First-principles data

crystal  space group  case  theory  remark  computed E<sub>g</sub> [eV]  experimental value
AgAlGa<sub>4</sub>Se<sub>8</sub>  P-42m  -  CAM-B3LYP  -  4.0  -
Co<sub>3</sub>Ni<sub>2</sub>Pt  P3m1  -  LAK  -  0.0  -
AlBN<sub>2</sub>  Cm  at a pressure of 1.5 GPa  HSE12  -  4.6  -
Al<sub>2</sub>CNOSc  R-3m  -1.5% uniaxial deformation along [11-20]  LDA  -  0.0  -
S<sub>6</sub>TiZr<sub>2</sub>  C2/m  -  HSE06  -  1.3  -
Co<sub>2</sub>MoTa<sub>2</sub>V  C2/m  -  r2SCAN  -  0.0  -
ordered Au<sub>2</sub>Sn<sub>0.5</sub>Si<sub>0.5</sub>S<sub>3</sub>  Cm  -  HISS  doubtful: it relaxed to a cell whose proportions differ from the given one's by over 8%  2.8  -
Ra2Zn4AsP3  Amm2  -  HSE06  -  0.6  -
ordered Cd<sub>0.75</sub>Zn<sub>0.25</sub>Se  R3m  at a pressure of 1 GPa  HSE06  -  1.6  -
IrNaS<sub>2</sub>  R-3m  -  optB88-vdW  -  1.0  -
VMoSi3Ge  Cm  -  PBEsol  -  0.0  -
Cd<sub>5</sub>MgS<sub>4</sub>SeTe  Pm  -  HSE06  -  1.5  -
moncheite (platinum ditelluride)  -  under biaxial strain of -2.4% in the (0001) plane  HSE06  -  0.0  PtTe2 (layered 1T, P-3m1): band gap = 0.5 eV (monolayer, scanning tunneling spectroscopy)
ZnScGaSeS2Te  P1  -  HSE06  -  2.7  -
CaLi<sub>2</sub>SSiTe<sub>3</sub>  Cm  -  DD-PBE0  -  1.9  -
AgIK<sub>2</sub>O  P4/mmm  -  HSE12s  -  2.5  -
Al<sub>3</sub>Ge<sub>3</sub>Ni<sub>4</sub>W<sub>2</sub>  I4/mmm  -  HSE06  -  0.0  -
ordered Cd<sub>0.6</sub>Hg<sub>0.4</sub>Se<sub>0.2</sub>Te<sub>0.8</sub>  R3m  under biaxial strain of -2.4% in the (10-10) plane  HSE06  -  0.6  -
Cu<sub>3</sub>S<sub>3</sub>TaTe  R3m  -  LDA  -  1.5  -
aluminium niobate (AlNbO<sub>4</sub>)  Cmmm  -  LDA  -  1.4  -
O<sub>8</sub>PtSSe  Cm  -  HISS  -  4.6  -
B<sub>2</sub>Ba<sub>2</sub>MgO<sub>6</sub>  C2/m  in the unit cell of Sr<sub>2</sub>MgB<sub>2</sub>O<sub>6</sub>  DD-r²SCANH  -  8.6  -
RbAlSi  P63/mmc  -  r2SCAN  -  0.5  -
SrBi2O6  P-31m  +3% biaxial strain in the (10-10) plane  HSE06  -  2.8  unstrained SrBi2O6 (P-31m): optical gap = 2.0 eV (diffuse reflectance)